First-principles data

Task: estimate the PET-OMat-S (machine-learned potential) result for Ag₂ZnGe in No. 216.
Answer: energy of formation 0.1 eV/atom

Q: What does DFT (r2SCAN) give for Ge3C in P-4m2?
A: The energy of formation is 0.5 eV/atom.

Task: estimate the rSCAN result for AgRh3 in Pm-3m (remark: doubtful: it includes the strain energy of another functional's geometry).
Answer: energy of formation 0.3 eV/atom

Q: What does DFT (r2SCAN) give for L12 ScPt₃?
A: The energy of formation is -1.1 eV/atom.
Measurements on it find a formation enthalpy of -380 kJ/mol.

Q: What does DFT (PBE) give for BeZn₃S₄ in No. 215?
A: The energy of formation is -0.9 eV/atom.

Task: estimate the PET-OMAD-S (machine-learned potential) result for NbSiC₂ in No. 115.
Answer: energy of formation 0.1 eV/atom

Q: What does LAK give for B2 YZn?
A: The energy of formation is -0.4 eV/atom.
Experimentally, it has a formation enthalpy of -89.79 kJ/mol (powder, 298 K, zinc vapour pressure by dew point).

Q: What does PBE+rVV10L give for HfTiWC₂ in No. 160 (remark: doubtful: it includes the strain energy of another functional's geometry)?
A: The energy of formation is -0.6 eV/atom.

Q: What does PET-OMat-S (machine-learned potential) give for CoCuIn₂ in No. 225?
A: The energy of formation is 0.1 eV/atom.

Task: estimate the SevenNet-l3i5 (machine-learned potential) result for Ti₃NbCN₃ in No. 99.
Answer: energy of formation -1.4 eV/atom

Task: estimate the DFT (LDA) result for chalcopyrite lithium aluminum telluride.
Answer: energy of formation -0.7 eV/atom

Q: What does DFT (PBE) give for CaC2-type lanthanum dicarbide?
A: The energy of formation is -0.2 eV/atom.
As measured, it has a formation enthalpy of -17 kcal/mol (298 K).

Task: estimate the DFT (PBEsol) result for TaW₃ in No. 123.
Answer: energy of formation -0.1 eV/atom

Task: estimate the DFT (PBE) result for NiCu₃ in No. 187 (remark: doubtful: it includes the strain energy of another functional's geometry).
Answer: energy of formation 0.0 eV/atom

Q: What does BLYP give for TaNbP₂ in No. 123 (remark: doubtful: it includes the strain energy of another functional's geometry)?
A: The energy of formation is -0.4 eV/atom.

Q: What does DFT (PBEsol) give for NbZr₃N₄ in No. 123?
A: The energy of formation is -1.7 eV/atom.